Calculated properties

Calculations on bismuth oxide (Bi<sub>2</sub>O<sub>3</sub>) (Fd-3m, #227) (+0.5% biaxial strain in the (111) plane) with rev-vdW-DF2 yield a strain energy E<sub>s</sub> of 0.074 meV atom⁻¹ and a direction-averaged in-plane stress σ<sub>ip</sub> (positive for tension) of 0.362 GPa.

Calculations on NbOS (Cmmm, #65) with PET-OMAD-S (machine-learned potential) yield a cell volume per atom of 15 Å³ per atom.

With DFT (PBE), we obtain for Nb<sub>6</sub>Mn<sub>3</sub>Ni<sub>3</sub>C<sub>2</sub> (Imm2, #44) a net magnetization of 0.0 μ_B/atom.

Calculations on GeBiSbTe4 (No. 160) (-1.5% equibiaxial strain in (0001), other strain components zero) with rev-vdW-DF2 yield an average nearest-neighbour interatomic distance of 3.003 Å, a minimum first-shell distance around Bi of 3.076 Å and a longest Bi bond length in the first coordination shell of 3.201 Å.

Calculations on ordered Hf<sub>0.5</sub>Zr<sub>0.25</sub>Ti<sub>0.25</sub>O<sub>2</sub> (P-42m, #111) with mBJ yield a computed VBM–CBM gap of 4.4 eV.

With Tersoff (force field), we obtain for ordered Ge<sub>0.75</sub>Si<sub>0.25</sub> (P-4m2, #115) (-1.5% uniaxial strain along [100]) a cell volume per atom of 22 Å³ per atom.

Experiment gives C (Fd-3m) a volume of 5.67 Å³/atom (323 K, diffraction). With AM05, we obtain for cubic diamond (carbon) a cell volume per atom of 6 Å³ per atom.

Calculations on ordered InTe<sub>0.25</sub>Se<sub>0.5</sub>S<sub>0.25</sub> (P3m1, #156) (P3m1 order with 12% unlike pairs) with DFT-LDA (remark: doubtful: it includes the strain energy of another functional's geometry) yield a formation energy per atom of -0.5 eV/atom.

With DFT (PBEsol), we obtain for monoclinic InGaO<sub>3</sub> (C2/m, #12) a minimum first-shell distance around Ga of 1.829 Å and a longest Ga bond length in the first coordination shell of 1.873 Å.

Calculations on ordered Si<sub>0.5</sub>Ge<sub>2.5</sub>N<sub>4</sub> (Pm, #6) (+2.25% shear strain between [010] and [001]) with DFT (PBE) yield a computed minimum direct band gap of 2.152 eV.

In experiments on unstrained SrRuO3 (Pnma), the volume is 12.08 Å³/atom (diffraction). With r2SCAN meta-GGA, we obtain for GdFeO3-type SRO (+2.4% biaxial strain in the (100) plane) a cell volume per atom of 12 Å³ per atom.

When Ge3N4 (phase not stated) is measured, the formation enthalpy is -65.3 kJ/mol (298 K). With DFT (PBE), we obtain for phenacite-type germanium nitride (remark: doubtful) a formation energy per atom of 0.0 eV/atom.

As measured, Cs2AgBiCl6 (Fm-3m) has a volume of 31.43 Å³/atom (293 K, diffraction). With CHGNet 0.3.0 (machine-learned potential), we obtain for Cs2AgBiCl6 double perovskite (Fm-3m) a cell volume per atom of 33 Å³ per atom.

Measurements on ThSi (Pnma) find a volume of 24.08 Å³/atom (diffraction). Calculations on ThSi (P63/mmc) (started as wurtzite) with r2SCAN+SOC yield a cell volume per atom of 34 Å³ per atom.

With DFT-LDA, we obtain for a sheet of NiSe (remark: without LO-TO splitting) an ω<sub>max</sub>(Γ) of 279 cm^-1.

Calculations on monoclinic cobalt monogermanide (-1.6% biaxial strain in the (001) plane) with DFT (PBEsol) yield a longest Ge bond length in the first coordination shell of 2.471 Å and a strain component in the direction normal to (001) of 1.125 %.